{"formula": "tetragonal CsPbBr3", "case": "under biaxial strain of -1.2% in the (001) plane", "xc": "PBEsol", "mean atomic volume [Å3/atom]": 38.5, "experiment": "unstrained CsPbBr3 (Pnma): volume 39.66 Å³/atom (293 K, diffraction)"}
{"formula": "cubic NbWMn2", "sg": "Fm-3m", "xc": "mBEEF", "mean atomic volume [Å3/atom]": 13.4}
{"formula": "tetragonal Na2TlNbO4", "sg": "I-42m", "case": "under biaxial strain of +2% in the (110) plane", "xc": "HSE06", "mean atomic volume [Å3/atom]": 17.3}
{"formula": "ilmenite-type NiTiO3", "case": "-1% strain applied along the [0001] axis", "xc": "HSE06", "mean atomic volume [Å3/atom]": 10.0, "experiment": "unstrained NiTiO3 (R-3): volume 10.08 Å³/atom (diffraction)"}
{"formula": "orthorhombic PdFe5B2", "sg": "Immm", "xc": "HSE06", "remark": "doubtful: it relaxed to a cell whose proportions differ from the given one's by over 8%", "mean atomic volume [Å3/atom]": 11.5}
{"formula": "orthorhombic MoNi3", "sg": "Pmmn", "case": "under biaxial strain of +2.4% in the (010) plane", "xc": "EAM (force field)", "remark": "doubtful: it relaxed to a cell whose proportions differ from the given one's by over 8%", "mean atomic volume [Å3/atom]": 12.4, "experiment": "unstrained MoNi3 (Pmmn): volume 11.90 Å³/atom (diffraction)"}
{"formula": "triclinic ordered Ba0.5Sr0.5Al2O4", "sg": "P1", "xc": "MACE-MPA-0 (machine-learned potential)", "mean atomic volume [Å3/atom]": 15.0}
{"formula": "La2PdAs2", "sg": "P63/mmc", "case": "+3% biaxial strain in the (0001) plane", "xc": "PET-OMAD-S (machine-learned potential)", "mean atomic volume [Å3/atom]": 25.0}
{"formula": "tetragonal Co4Al3Si", "sg": "P4/mmm", "case": "2.5 GPa", "xc": "LDA", "mean atomic volume [Å3/atom]": 10.6}
{"formula": "monoclinic ordered Zr0.5Ti0.5PdSi2", "sg": "Pm", "case": "under biaxial strain of +0.75% in the (001) plane", "xc": "r2SCAN", "mean atomic volume [Å3/atom]": 15.7}
{"formula": "monoclinic Pd2AlSn", "sg": "P21/c", "case": "-1.6% strain applied along the [001] axis", "xc": "CHGNet 0.3.0 (machine-learned potential)", "mean atomic volume [Å3/atom]": 18.0}
{"formula": "B19 WIr", "sg": "Pmma", "case": "+2.4% uniaxial strain along [001]", "xc": "HSE06", "mean atomic volume [Å3/atom]": 14.9, "experiment": "unstrained WIr (Pmma): volume 14.78 Å³/atom (diffraction)"}
{"formula": "tetragonal CsRbPtH4", "sg": "I-4m2", "case": "-1% strain applied along the [100] axis", "xc": "r2SCAN", "mean atomic volume [Å3/atom]": 22.6}
{"formula": "orthorhombic LaFeIrSi2", "sg": "F222", "case": "ordered F222 structure", "xc": "PBEsol", "mean atomic volume [Å3/atom]": 16.5}
{"formula": "monoclinic Bi2Se3", "sg": "C2/m", "case": "3 GPa", "xc": "vdW-DF2", "mean atomic volume [Å3/atom]": 29.9, "experiment": "Bi2Se3 (R-3m) at ambient pressure: volume 28.38 Å³/atom (diffraction)"}
{"formula": "rhombohedral ordered Cd0.75Hg0.25S", "sg": "R3m", "case": "under biaxial strain of +2% in the (11-20) plane", "xc": "AM05", "mean atomic volume [Å3/atom]": 25.3}